1. Al3BP3As (space group Pmm2, orthorhombic), +0.5% biaxial strain in the (001) plane: PET-OMat-S (machine-learned potential) mean phonon thermal conductivity κph at a temperature of 300 K 28.09 W/m·K, mean κ_lat of the monoisotopic crystal at T = 300 K 28.18 W/m·K
2. GaAl3P2As2 (space group Pmm2, orthorhombic), at 3 GPa: PET-MAD-S 1.6 (machine-learned potential) mean phonon thermal conductivity κph at a temperature of 300 K 40.41 W/m·K, mean κ_lat of the monoisotopic crystal at T = 300 K 40.87 W/m·K
3. In8Bi3P5 (space group I-4m2, tetragonal): DFT-PBEsol (remark: doubtful; metallic, and in good metals electrons carry most of the heat; the lattice part leaves out scattering by electrons, so may be too high) mean phonon thermal conductivity κph at a temperature of 300 K 3.448 W/m·K, mean κ_lat of the monoisotopic crystal at T = 300 K 3.451 W/m·K
4. CdGa4P4Se (space group R3m, rhombohedral): DFT-r2SCAN (remark: doubtful) mean phonon thermal conductivity κph at a temperature of 300 K 14.92 W/m·K, κph ∥ c at 300 K 5.800 W/m·K, mean κ_lat of the monoisotopic crystal at T = 300 K 15.58 W/m·K
5. MgZnSe2 (space group R-3m, rhombohedral), -2% biaxial strain in the (0001) plane: DFT-PBEsol (remark: doubtful) mean phonon thermal conductivity κph at a temperature of 300 K 1.767 W/m·K, κL perpendicular to c at 300 K 1.725 W/m·K, κph ∥ c at 300 K 1.852 W/m·K, mean κ_lat of the monoisotopic crystal at T = 300 K 1.781 W/m·K
6. zinc-blende magnesium selenide: PET-OMat-S (machine-learned potential) mean phonon thermal conductivity κph at a temperature of 300 K 20.67 W/m·K, mean κ_lat of the monoisotopic crystal at T = 300 K 22.19 W/m·K
7. HfSnS4 (space group P-3m1, trigonal), 2 + 2 superlattice: rVV10 (remark: doubtful) mean phonon thermal conductivity κph at a temperature of 300 K 6.987 W/m·K, κL perpendicular to c at 300 K 9.933 W/m·K, κph ∥ c at 300 K 1.094 W/m·K, mean κ_lat of the monoisotopic crystal at T = 300 K 7.087 W/m·K
8. CuZn2GaS4 (space group I-42m): PET-OMAD-S (machine-learned potential) mean phonon thermal conductivity κph at a temperature of 300 K 17.91 W/m·K, κL perpendicular to c at 300 K 17.77 W/m·K, κph ∥ c at 300 K 18.18 W/m·K, mean κ_lat of the monoisotopic crystal at T = 300 K 18.36 W/m·K
9. scheelite-type lead molybdate: PET-OMat-S (machine-learned potential) mean phonon thermal conductivity κph at a temperature of 300 K 0.879 W/m·K, κL perpendicular to c at 300 K 0.923 W/m·K, κph ∥ c at 300 K 0.789 W/m·K, mean κ_lat of the monoisotopic crystal at T = 300 K 0.881 W/m·K [measured: thermal conductivity = 1.5 W/(m K) (scheelite, single crystal, 298 K), thermal conductivity = 1.5 W/(m K) (along c)]
10. LaTeCl (space group Pnma): PET-MAD-S 1.6+D3(BJ) (machine-learned potential) mean phonon thermal conductivity κph at a temperature of 300 K 2.648 W/m·K, mean κ_lat of the monoisotopic crystal at T = 300 K 2.671 W/m·K
11. rock-salt zinc oxide (space group Fm-3m, cubic), +1.5% uniaxial strain along [001]: PET-OMat-S+D3(BJ) (machine-learned potential) mean phonon thermal conductivity κph at a temperature of 300 K 7.248 W/m·K, κL perpendicular to c at 300 K 7.679 W/m·K, κph ∥ c at 300 K 6.387 W/m·K, mean κ_lat of the monoisotopic crystal at T = 300 K 7.325 W/m·K [measured: unstrained ZnO (P63mc): thermal conductivity = 54 W/(m K) (single crystal, along c, 300 K); unstrained ZnO (wurtzite, P63mc): thermal conductivity = 0.54 W/(cm K) (approximate value), thermal conductivity = 60 W/(m K) (in the basal plane)]
12. MgCN2 (space group R-3m): DFT-r2SCAN (remark: doubtful) mean phonon thermal conductivity κph at a temperature of 300 K 25.07 W/m·K, κph ∥ c at 300 K 27.00 W/m·K, mean κ_lat of the monoisotopic crystal at T = 300 K 25.98 W/m·K
13. TiO2 (space group Pnma): PET-OMat-S+D3(BJ) (machine-learned potential) mean phonon thermal conductivity κph at a temperature of 300 K 8.402 W/m·K, mean κ_lat of the monoisotopic crystal at T = 300 K 8.436 W/m·K [measured: TiO2 (phase not stated): thermal conductivity = 8.4 W/(m K) (ceramic, 300 K, 2% porosity)]
14. Zn3CdS4 (space group P63mc, hexagonal): PET-OMat-S (machine-learned potential) mean phonon thermal conductivity κph at a temperature of 300 K 12.59 W/m·K, κL perpendicular to c at 300 K 12.03 W/m·K, κph ∥ c at 300 K 13.70 W/m·K, mean κ_lat of the monoisotopic crystal at T = 300 K 13.33 W/m·K
15. MgZn3S2Se2 (space group P3m1, trigonal): DFT-r2SCAN (remark: doubtful) mean phonon thermal conductivity κph at a temperature of 300 K 12.95 W/m·K, κph ∥ c at 300 K 9.799 W/m·K, mean κ_lat of the monoisotopic crystal at T = 300 K 13.53 W/m·K
16. 4H-zinc sulfide (space group P63mc, hexagonal), -1.2% uniaxial strain along [11-20]: PET-OMat-S (machine-learned potential) mean phonon thermal conductivity κph at a temperature of 300 K 27.28 W/m·K, κL perpendicular to c at 300 K 28.41 W/m·K, κph ∥ c at 300 K 25.03 W/m·K, mean κ_lat of the monoisotopic crystal at T = 300 K 29.53 W/m·K [measured: unstrained ZnS (phase not stated): thermal conductivity = 27 W/(m K) (grade ZnS(m)), thermal conductivity = 27 W/(m K) (polycrystal, CVD, multispectral grade); unstrained ZnS (wurtzite, P63mc): thermal conductivity = 27 W/(m K) (in the basal plane)]
17. TiPtSi (space group F-43m, cubic): PET-OMAD-S (machine-learned potential) mean phonon thermal conductivity κph at a temperature of 300 K 28.55 W/m·K, mean κ_lat of the monoisotopic crystal at T = 300 K 30.01 W/m·K
18. Al2AsSb (space group P3m1, trigonal), -2.4% biaxial strain in the (10-10) plane: PET-MAD-S 1.6 (machine-learned potential) mean phonon thermal conductivity κph at a temperature of 300 K 35.69 W/m·K, κL perpendicular to c at 300 K 38.37 W/m·K, κph ∥ c at 300 K 30.35 W/m·K, mean κ_lat of the monoisotopic crystal at T = 300 K 36.33 W/m·K
19. InVO4 (space group Cmcm): DFT-PBEsol mean phonon thermal conductivity κph at a temperature of 300 K 10.71 W/m·K, mean κ_lat of the monoisotopic crystal at T = 300 K 10.73 W/m·K
20. zinc-blende beryllium oxide, at 2 GPa: PET-OMat-S+D3(BJ) (machine-learned potential) mean phonon thermal conductivity κph at a temperature of 300 K 347.7 W/m·K, mean κ_lat of the monoisotopic crystal at T = 300 K 355.2 W/m·K [measured: BeO (P63mc) at ambient pressure: thermal conductivity = 240 W/(m K) (298 K)]
21. LiMgAs (space group F-43m): DFT-r2SCAN mean phonon thermal conductivity κph at a temperature of 300 K 11.18 W/m·K, mean κ_lat of the monoisotopic crystal at T = 300 K 11.46 W/m·K
22. GaN (space group P42/mnm), at 8 GPa: DFT-r2SCAN mean phonon thermal conductivity κph at a temperature of 300 K 160.0 W/m·K, κL perpendicular to c at 300 K 143.4 W/m·K, κph ∥ c at 300 K 193.3 W/m·K, mean κ_lat of the monoisotopic crystal at T = 300 K 175.2 W/m·K [measured: GaN (P63mc): thermal conductivity = 2.2 W/(cm K) (n-type), thermal conductivity = 2 W/(cm K) (single crystal, 1e+18 carriers per cm³, in the basal plane, 298 K, n-type, laser flash); GaN (P63mc) at ambient pressure: thermal conductivity = 200 W/(m K) (along c)]
23. SiSn (space group P63mc, hexagonal), at 4 GPa: PET-MAD-S 1.6+D3(BJ) (machine-learned potential) mean phonon thermal conductivity κph at a temperature of 300 K 41.41 W/m·K, κL perpendicular to c at 300 K 39.80 W/m·K, κph ∥ c at 300 K 44.63 W/m·K, mean κ_lat of the monoisotopic crystal at T = 300 K 48.13 W/m·K
24. Mg2Zn4Se3Te3 (space group P3m1, trigonal): DFT-r2SCAN (remark: doubtful) mean phonon thermal conductivity κph at a temperature of 300 K 6.348 W/m·K, κL perpendicular to c at 300 K 7.333 W/m·K, κph ∥ c at 300 K 4.380 W/m·K, mean κ_lat of the monoisotopic crystal at T = 300 K 6.566 W/m·K
25. Mg2ZnO3 (space group P-3m1, trigonal): PET-OMat-S+D3(BJ) (machine-learned potential) mean phonon thermal conductivity κph at a temperature of 300 K 11.37 W/m·K, κL perpendicular to c at 300 K 12.66 W/m·K, κph ∥ c at 300 K 8.794 W/m·K, mean κ_lat of the monoisotopic crystal at T = 300 K 11.76 W/m·K
26. t-hafnium oxide: DFT-PBEsol mean phonon thermal conductivity κph at a temperature of 300 K 4.045 W/m·K, κL perpendicular to c at 300 K 4.342 W/m·K, κph ∥ c at 300 K 3.451 W/m·K, mean κ_lat of the monoisotopic crystal at T = 300 K 4.048 W/m·K [measured: HfO2 (phase not stated): thermal conductivity = 1.73 W/(m K) (ceramic, density 9.0 g/cm3), thermal conductivity = 1.73 W/(m K) (ceramic)]
27. Mg2Si (space group Fm-3m): DFT-r2SCAN mean phonon thermal conductivity κph at a temperature of 300 K 12.95 W/m·K, mean κ_lat of the monoisotopic crystal at T = 300 K 14.09 W/m·K [measured: thermal conductivity = 7.9 W/(m K) (300 K)]
28. GaAl2N3 (space group Imm2, orthorhombic): PET-OMat-S (machine-learned potential) mean phonon thermal conductivity κph at a temperature of 300 K 94.31 W/m·K, mean κ_lat of the monoisotopic crystal at T = 300 K 99.00 W/m·K
29. InAl3As4 (space group R3m, rhombohedral): PET-MAD-S 1.6+D3(BJ) (machine-learned potential) mean phonon thermal conductivity κph at a temperature of 300 K 26.24 W/m·K, κL perpendicular to c at 300 K 33.30 W/m·K, κph ∥ c at 300 K 12.12 W/m·K, mean κ_lat of the monoisotopic crystal at T = 300 K 26.26 W/m·K
30. CdHgS2 (space group P-4m2, tetragonal), 4 + 4 superlattice: DFT-PBEsol mean phonon thermal conductivity κph at a temperature of 300 K 1.694 W/m·K, κL perpendicular to c at 300 K 1.898 W/m·K, κph ∥ c at 300 K 1.285 W/m·K, mean κ_lat of the monoisotopic crystal at T = 300 K 1.721 W/m·K
31. MgZnO2 (space group P3m1), 1 + 1 superlattice: PET-MAD-S 1.6 (machine-learned potential) mean phonon thermal conductivity κph at a temperature of 300 K 43.98 W/m·K, κL perpendicular to c at 300 K 48.67 W/m·K, κph ∥ c at 300 K 34.60 W/m·K, mean κ_lat of the monoisotopic crystal at T = 300 K 48.17 W/m·K
32. O3-NaCoO2 (space group R-3m), -2% biaxial strain in the (0001) plane: PET-MAD-S 1.6+D3(BJ) (machine-learned potential) mean phonon thermal conductivity κph at a temperature of 300 K 51.19 W/m·K, κL perpendicular to c at 300 K 67.43 W/m·K, κph ∥ c at 300 K 18.70 W/m·K, mean κ_lat of the monoisotopic crystal at T = 300 K 51.22 W/m·K [measured: unstrained NaCoO2 (R-3m): thermal conductivity = 37 W/(m K) (in the basal plane, 300 K)]